First-principles data

Calculations on Mg2PI (R3m, rhombohedral) with DFT-r2SCAN (remark: doubtful) yield an orientationally averaged effective hole mass (harmonic average) of 0.513 mₑ.
Calculations on InAl2P3 (P3m1, trigonal) with PBE+D3 yield a volume per atom of 22 Å^3/atom.
With PBE0@PBE, we obtain for Sn2S3Se (P3m1, trigonal) a computed band gap of 2.0 eV.
With MACE-MPA-0 (machine-learned potential), we obtain for ScCu2GaO4 (P-3m1, trigonal) (-1.5% biaxial strain in the (0001) plane) an elastic strain energy of 3.731 meV atom⁻¹ and a mean in-plane stress (negative in compression) of -3.233 GPa.
Calculations on monoclinic GaAlO3 (-2% biaxial strain in the (001) plane) with DFT-PBEsol yield an orientationally averaged effective hole mass (harmonic average) of 2.761 mₑ, an elastic strain energy of 9.500 meV atom⁻¹ and a mean in-plane stress (negative in compression) of -7.204 GPa.
Calculations on ZnCdGaAl3O8 (R3m, rhombohedral) (+1.5% biaxial strain in the (0001) plane) with DFT-PBE yield a computed lowest direct band-gap energy E_dir of 2.817 eV.
With DFT-PBEsol, we obtain for Cs2HgS2 (Pbam, orthorhombic) a longest Cs bond length in the first coordination shell of 4.524 Å.
Calculations on ScAl2BN4 (P3m1) with DFT (LDA) yield a m_e* of 0.77 mₑ.
Calculations on HfV3N4 (Cmmm, orthorhombic) with DFT-PBEsol yield a magnetic moment of 0.1 μB per atom.
With DFT-r2SCAN, we obtain for Ge3Pb5O8 (Imm2) an orientationally averaged effective hole mass (harmonic average) of 1.758 mₑ.
Calculations on CdHgTe2 (R3m, rhombohedral) (-0.5% uniaxial strain along [1-100]) with DFT-PBEsol yield a volume per atom of 34 Å^3/atom.
With DFT-PBEsol, we obtain for Li2PtO2 (Immm, orthorhombic) a bulk modulus B of 99 GPa.
With SevenNet-0 (machine-learned potential), we obtain for Ag2Cu7Sn2Bi (P3m1, trigonal) a ΔE_f of 0.1 eV per atom.
Calculations on SnSi7 (P3m1) (+1.2% uniaxial strain along [0001]) with MACE-MPA-0 (machine-learned potential) yield a volume per atom of 22 Å^3/atom.
With DFT-PBEsol, we obtain for NiWO4 (P2/c) (-1.5% uniaxial strain along [001]) an a of 4.554 Å, a cell parameter along the b axis of 5.652 Å, a c-axis length of 4.820 Å, a ρ_calc of 8.206 g/cm^3, a mean nearest-neighbor separation of 1.872 Å and a shortest W–neighbor distance in the first coordination shell of 1.810 Å. Measurements on NiWO4 (monoclinic wolframite, P2/c) find a = 4.599, c = 4.907 Å (diffraction, on the paper's own axes).
Calculations on Ni6AuHg (P-6m2, hexagonal) (+1.5% biaxial strain in the (11-20) plane) with DFT-PBEsol yield a magnetic moment of 0.3 μB per atom.